Simulation summary

| Crystal | Space group | System | lab value | Functional | Remark | Result |
|---|---|---|---|---|---|---|
| EuPS3 | P21/c, no. 14 | - | - | r²SCAN | - | calculated least direct gap 0.91 eV |
| SnNi3Zr3Ge2 | I-4m2, no. 119 | spin-unpolarized | - | r²SCAN | - | calculated least direct gap 0.80 eV |
| BiRbS2 | R-3m, no. 166 | - | - | HSE06+D3 | - | calculated least direct gap 2.46 eV; density 5.48 g/cm³; energy above competing phases -62 meV/atom |
| Sr2InTaO6 | I4/m | - | Sr2InTaO6 (P21/c): band gap 3.84 eV (powder, diffuse reflectance) | HSE | - | calculated least direct gap 5.92 eV |
| TlSn2Cl5 | I4/mcm | - | - | HSE | - | calculated least direct gap 3.83 eV |
| Hg2SiO6C | Pmc21, no. 26 | - | - | HSE | - | calculated least direct gap 3.57 eV |
| ZrCs2F6 | P-3m1, no. 164 | - | - | HSE | - | calculated least direct gap 9.18 eV |
| PtRb2H4 | P42/mnm, no. 136 | - | - | HSE | - | calculated least direct gap 4.45 eV |
| NaK3Cs2P2 | P-6m2, no. 187 | - | - | r²SCAN | - | calculated least direct gap 0.67 eV |
| ErGaO3 | Cmcm | - | - | HSE | 4f levels left out | calculated least direct gap 5.43 eV |
| Hf2PbBa3O9 | P-3m1, no. 164 | - | - | r2SCANh | - | calculated least direct gap 4.67 eV; calculated band gap with spin-orbit coupling 4.46 eV; density 8.37 g/cm³; energy above competing phases 0 meV/atom |
| SrCs2I4 | I-42d, no. 122 | - | - | HSE | - | calculated least direct gap 4.42 eV |